TlOCl [Pmmn, #59] | rev-vdW-DF2 | calculated monolayer E_g,dir − E_g 0.26 eV | depth of the highest occupied state below the vacuum level in an isolated layer 7.69 eV | vacuum-level shift from one side of a freestanding layer to the other 0.00 eV | calculated band gap increase from bulk to freestanding monolayer 0.36 eV | areal magnetization of an isolated monolayer 0 μB per nm²
LiAuS [Cmcm] | r2SCAN+rVV10 | ρ_calc 6.71 g/cm³ | energy relative to competing phases 74 meV/atom | cohesive energy (E_coh) 3.56 eV atom⁻¹
BaIn2Bi2 [P63/mmc] | DFT-r2SCAN | modulus of rigidity (G) 19 GPa | E-modulus 48 GPa
Na2AcCmPo4 [I-4m2, #119] | DFT-PBEsol | energy to promote an f electron to empty band states (Hubbard-I limit) 5.2 eV
Cu3KO4 [P4/mmm, #123] | DFT-r2SCAN | volume 14 A^3/atom
TlHgLa [P6_3mc, #186] | DFT-PBE | ρ_calc 10.36 g/cm³ | energy relative to competing phases -12 meV/atom | cohesive energy (E_coh) 2.60 eV atom⁻¹ | density of states at the Fermi level 0.09 per eV per atom
As2Se2S [Pmn21] | HSE06+D3 | magnetic moment 0.0 μ_B/atom
Cr4K3F12 [R-3, #148] | r2SCAN+U+rVV10 | volume 14 A^3/atom
Li4K2S3 [I4/mmm, #139] | G0W0@r2SCAN | calculated direct–fundamental quasiparticle gap difference (G₀W₀, electron–hole interaction neglected) 0.03 eV
TcCoBa2O6 [Fm-3m, #225] | r2SCAN+U | ρ_calc 6.67 g/cm³
PbBa2O4 [P4_2/ncm, #138] | DFT-r2SCAN | volume 18 A^3/atom; vs experiment: PbBa2O4 (I4/mmm): volume = 17.53 Å³/atom (diffraction)
RuScNi2O6 [R3, #146], double counting: following, kelvin: 600 | PBEsol+DMFT at 600 K | share of the density of states projected onto magnetic ions at the poorer edge of that gap 37 %
Eu2ScTaN4 [P2/m] | DFT-r2SCAN | modulus of rigidity (G) 130 GPa | E-modulus 314 GPa
CdCs2Te2 [Cmc2_1, #36] | DFT-PBE | volume 47 A^3/atom
CuBaP [P2_13, #198] | r2SCAN+rVV10 | E_f -0.9 eV atom⁻¹
Bi2CdHgBa [Pnma, #62] | DFT-r2SCAN | magnetic moment 0.0 μ_B/atom
Ba2ScSbO6 [Fm-3m] | DFT-r2SCAN | modulus of rigidity (G) 100.6 GPa | E-modulus 248 GPa
CuYBaTe3 [Cmcm, #63] | HSEsol | calculated direct band gap 1.40 eV | ρ_calc 6.15 g/cm³ | energy relative to competing phases -41 meV/atom
ReTa2Zr3Si3 [P4/nmm, #129] | DFT-PBE | magnetic moment 0.0 μ_B/atom
IrFe3 [P6_3/mmc, #194] | DFT-PBE | largest atom-resolved magnetic moment 2.10 Bohr magnetons | μ_0M_s 0.00 T | magnitude of the spin polarisation of the Fermi-level density of states 0.0 % | energy of the lowest non-ferromagnetic order relative to the ferromagnetic state -43 meV per magnetic atom
VOBr2 [Imm2] | r2SCAN+rVV10 | ρ_calc 4.45 g/cm³ | energy relative to competing phases -39 meV/atom | cohesive energy (E_coh) 4.33 eV atom⁻¹
Gd2BrCl3 [P-3m1, #164] | r2SCAN+rVV10 | calculated E_gap 0.6 eV
TiMgLi2O4 [P4/nmm, #129] | DFT-PBE | calculated direct band gap 2.17 eV
D022 Ni3V [I4/mmm, #139] | DFT-r2SCAN | volume 11 A^3/atom; vs experiment: volume = 11.14 Å³/atom (diffraction)